DFT results

With LDA, we obtain for monoclinic CaAg2I4 [C2/m] (remark: doubtful: it includes the strain energy of another functional's geometry) a formation energy of -1.03 eV/atom.
Calculations on monoclinic Pt5Au [C2/m] (under 16 GPa) with PBEsol yield a bulk modulus B of 350 GPa.
In experiments on MnKSb (P4/nmm), the ordered moment is 4.1 μB (powder, for Mn, 11 K, neutron diffraction). Calculations on tetragonal MnKSb [P4/nmm] with LDA yield a largest on-site spin moment of 3.522 μB, a MAE per atom (> 0 for easy axis) of 0.153 meV atom⁻¹, a magnetocrystalline anisotropy constant K (K > 0 for an easy axis) of 0.886 MJ/m³ and an orbital magnetic moment of the most magnetic element of 0.055 μB.
Calculations on orthorhombic SnGaTi6 [Pmm2] with PET-OMAD-S (machine-learned potential) yield a lowest optical phonon frequency at Γ (imaginary shown as negative) of 87.77 cm^-1.
With TM, we obtain for trigonal IrLiS2 [P-3m1] a CBM effective mass of 0.56 mₑ.
Calculations on orthorhombic GaInSSe [Pmn2_1] (-1% isotropic strain within the (001) plane) with PBEsol (remark: doubtful: it relaxed to a cell whose proportions differ from the given one's by over 8%) yield a mean atomic volume of 22.2 Å^3/atom.
With HSE06+D3, we obtain for ferrocene (C10H10Fe) [P2_1/c] a theoretical bandgap of 4.80 eV.
Calculations on monoclinic Ge3As2Sb [C2/m] (+3% isotropic strain within the (001) plane) with HSE06+D3 yield a unit-cell edge length a of 16.83 angstrom, a b of 4.004 angstrom, a c of 9.945 angstrom, a mass density of 5.033 g/cm³, a nearest-neighbor distance averaged over all atoms of 2.484 angstrom and a min. Ge–1NN distance of 2.436 angstrom.
With MACE-MPA-0 (machine-learned potential), we obtain for monoclinic VTaSi6C8 [Pm] (+1.5% [100] uniaxial strain) an E(ε) − E(0) of 2.357 meV atom⁻¹ and a σ (uniaxial, tension positive) of 4.535 GPa.
Calculations on orthorhombic Zn2Pt3Mg3 [Immm] (+0.5% isotropic strain within the (001) plane) with r2SCAN yield a mean atomic volume of 15.2 Å^3/atom.
Calculations on hexagonal AuNi3 [P6_3/mmc] (at the lattice parameters of Ni3In) with r2SCAN yield an elastic stiffness c13 of 120.7 GPa, an elastic stiffness c33 of 289.2 GPa, an elastic stiffness c44 of 54.65 GPa, a largest on-site spin moment of 0.722 μB, a Poisson's ratio (Voigt–Reuss–Hill average) of 0.371 and a speed of sound (longitudinal, polycrystalline) of 4.260 km/s.
Calculations on hexagonal Zn3Ga2RuSc3 [P-62m] with HSE06 yield a theoretical bandgap of 0.00 eV.
With PBEsol, we obtain for triclinic Ga2MgSe3Te [P1] (ordered P1 structure with 42% unlike-atom pairs) a hole effective mass (harmonic mean over directions) of 0.371 mₑ and an energy relative to the P1 ordering with 50% unlike pairs of 3.586 meV atom⁻¹.
Calculations on Hf11Ru [Immm] (-1.2% biaxial strain in the (010) plane) with r2SCAN yield a unit-cell edge length a of 4.719 angstrom, a b of 7.525 angstrom, a c of 14.28 angstrom, a mass density of 13.52 g/cm³, a nearest-neighbor distance averaged over all atoms of 2.855 angstrom and a min. Ru–1NN distance of 2.683 angstrom.
Calculations on CsKRhF6 [P3m1] with r2SCAN yield a net spin moment of 0.11 μB/atom.
Calculations on tetragonal Pd2RhFe [P4/mmm] (at the lattice parameters of FeRhNi2) with HSE06 yield a theoretical bandgap of 0.00 eV.
With r2SCAN, we obtain for orthorhombic SnSi2O6 [C222] (-1.2% isotropic strain within the (001) plane) a longest O bond length in the first coordination shell of 1.613 angstrom and a (001) out-of-plane strain of 1.586 %.
Calculations on tetragonal SnIn2Ti5 [I4/mmm] with SevenNet-l3i5 (machine-learned potential) (remark: without LO-TO splitting) yield an ω_max(Γ) of 210 cm^-1.
With PBEsol, we obtain for CoCuAl2 [Cmme] a DOS within ~0.2 eV of E_F of 0.115 states/eV per atom, a modulus of rigidity (Hill average) of 93.89 GPa, an E_VRH of 235.7 GPa, a Poisson's ratio (Voigt–Reuss–Hill average) of 0.255, a speed of sound (longitudinal, polycrystalline) of 6.873 km/s and a speed of sound (shear waves, polycrystal) of 3.942 km/s.
Calculations on cubic Pt6Y2B [Fm-3m] (at the lattice parameters of Sc2Pt6B) with HSE06 yield a theoretical bandgap of 0.00 eV.
With OFR2, we obtain for hexagonal V2ScB6 [P6/mmm] (ordered P6/mmm structure with 42% unlike-atom pairs) a mean atomic volume of 8.4 Å^3/atom.
Calculations on orthorhombic Cd3Sn2Se4Te [Imm2] with r2SCAN yield a CBM effective mass of 1.21 mₑ.
Calculations on hexagonal Co7Mo [P-6m2] with HSEsol yield a theoretical bandgap of 0.00 eV.
With r2SCAN, we obtain for trigonal MoSbF6 [P-3] (remark: not the ground state) a net spin moment of 0.38 μB/atom.
With PET-MAD-S 1.6 (machine-learned potential), we obtain for tetragonal Sn2Ru [I4/mcm] a formation energy of -0.09 eV/atom.
Calculations on tetragonal SnPdMgLi [P4_222] with PET-OMat-S (machine-learned potential) yield a modulus of rigidity (Hill average) of 28.75 GPa, an E_VRH of 74.83 GPa, a maximum zone-centre phonon frequency ω_max of the modelled cell of 372.9 cm^-1, a ΔE relative to the F-43m configuration of 63.14 meV atom⁻¹ and a Poisson's ratio (Voigt–Reuss–Hill average) of 0.301.
Calculations on monoclinic CdPtIr5La2 [Cm] (under 5 GPa) with vdW-DF-cx yield a DOS within ~0.2 eV of E_F of 0.892 states/eV per atom.
Calculations on NaCa2Ga4 [Immm] with PBEsol yield a formation energy of -0.30 eV/atom.
In the lab, unstrained ZnO (wurtzite, P63mc) shows a hole mass of 0.59 m_e (single value). Calculations on ZnO [R3m] (-3% biaxial strain in the (10-10) plane) with PBEsol yield a hole effective mass (harmonic mean over directions) of 0.368 mₑ, an E(ε) − E(0) of 12.48 meV atom⁻¹ and an average of the two in-plane principal stresses (tension taken as positive) of -5.351 GPa.
With PBEsol, we obtain for cubic USb (uranium antimonide) [Pm-3m] a DOS within ~0.2 eV of E_F of 2.448 states/eV per atom, a Fermi-surface average of v_F of 1.220 10⁵ m/s, a spin polarization near the Fermi level of 82.26 %, a modulus of rigidity (Hill average) of 30.59 GPa, an E_VRH of 82.78 GPa and an elastic stiffness c11 of 130.4 GPa.
With PBEsol, we obtain for monoclinic Fe10WCr [Cm] a formation energy of 0.04 eV/atom.
With PET-OMAD-S (machine-learned potential), we obtain for Zr3Ti3C2N4 [Pmm2] (-1.2% uniaxial strain along [010]) an E(ε) − E(0) of 2.498 meV atom⁻¹ and a σ (uniaxial, tension positive) of -6.271 GPa.